Calculated properties

With HISS, we obtain for tetragonal CuTaTi [P4/nmm, #129] a volume of 15.6 Å³/atom.
Calculations on tetragonal Ca₄PbSe₄Te [I4/m, #87] with DFT (PBEsol) yield a volume of 27.2 Å³/atom.
With DFT-LDA, we obtain for TaNb3BiN3 [Cm] a volume of 14.5 Å³/atom.
Calculations on cubic IrRu₃Sc₄ [Im3̄m, #229] with PET-OMAD-S (machine-learned potential) yield a volume of 15.9 Å³/atom.
Calculations on rhombohedral Ga₂O₃ [R3̄, #148] (at 3 gigapascals) with DFT (PBEsol) yield a volume of 10.0 Å³/atom. Experimentally, Ga2O3 (C2/m) at ambient pressure has a volume of 10.44 Å³/atom (273 K, diffraction).
With vdW-DF2, we obtain for tetragonal GaIr₂Zr [P4/mmm, #123] a volume of 17.4 Å³/atom.
Calculations on tetragonal AuCuGeS₄Zn [I4̄, #82] with HSE06 hybrid DFT yield a volume of 20.1 Å³/atom.
Calculations on orthorhombic MgP₂Sn₂ [Cmc2₁, #36] with vdW-DF3-opt2 yield a volume of 24.5 Å³/atom.
With HSE06 hybrid DFT, we obtain for trigonal CF₂In₂ [P3̄m1, #164] a volume of 13.2 Å³/atom.
Calculations on orthorhombic Mo₂NbSi₆ [C222, #21] with HSE06 hybrid DFT yield a volume of 13.6 Å³/atom.
With DFT-LDA, we obtain for hexagonal AlNb [P6₃/mmc, #194] a volume of 16.6 Å³/atom.
Calculations on monoclinic ordered Ta₅Mo₀.₅W₀.₅ [C2/m, #12] (under biaxial strain of +1.5% in the (001) plane) with EAM (force field) yield a volume of 17.8 Å³/atom.
Calculations on rhombohedral ordered Hg₀.₇₅Zn₀.₂₅S₀.₂₅Te₀.₇₅ [R3m, #160] (under biaxial strain of +1.2% in the (112̄0) plane) with DFT-LDA yield a volume of 30.1 Å³/atom.
Calculations on tetragonal ordered Mg₀.₇₅Zn₀.₂₅O [P4/mmm, #123] with PBEsol+D3 yield a volume of 9.3 Å³/atom.
Calculations on rock-salt GaN [Fm3̄m, #225] (under biaxial strain of -3% in the (111) plane) with HSE06 hybrid DFT yield a volume of 8.9 Å³/atom. Measurements on unstrained GaN (P63mc) find a volume of 11.52 Å³/atom (diffraction).
Calculations on tetragonal Mn₃Nb₂V [P4/mmm, #123] with DFT (PBEsol) yield a volume of 13.1 Å³/atom.